Calculated properties

Compound	Space group	Functional	Remark	Volume [A^3/atom]	experiment
monoclinic RbAgO$_{2}$	No. 15	MACE-MPA-0+D3(BJ) (machine-learned potential)	doubtful: it relaxed to a cell whose proportions differ from the given one's by over 8%	21.6	-
monoclinic RbTl$_{3}$La$_{2}$In$_{2}$O$_{8}$	No. 12	MACE-MPA-0 (machine-learned potential)	-	18.1	-
tetragonal BaCrO$_{4}$	No. 88	PET-MAD-S 1.6 (machine-learned potential)	-	15.6	BaCrO4 (Pnma): volume 15.38 Å³/atom (diffraction)
monoclinic Hf$_{3}$ZrS$_{8}$	No. 8	PET-OMAD-S+D3(BJ) (machine-learned potential)	-	20.6	-
monoclinic TaAlF$_{5}$	No. 12	BLYP	-	13.2	-
BeZn3SeTe3	Cm	HSE	-	25.8	-
orthorhombic Zn$_{2}$AlGa$_{3}$Se$_{4}$S$_{4}$	No. 16	GGA-PBEsol	-	21.7	-
orthorhombic V$_{4}$AuSiB$_{2}$	No. 38	r²SCAN	-	12.3	-
rhombohedral CsLiTlBi	No. 160	PET-MAD-S 1.6 (machine-learned potential)	-	37.3	-
tetragonal LaMn$_{2}$GeSi	No. 107	SevenNet-0 (machine-learned potential)	-	17.7	-
monoclinic Tc$_{2}$P$_{3}$	No. 12	MACE-MPA-0 (machine-learned potential)	-	14.2	-
Cs2BaCd2O4	C2/m	DFT-LDA	-	21.0	-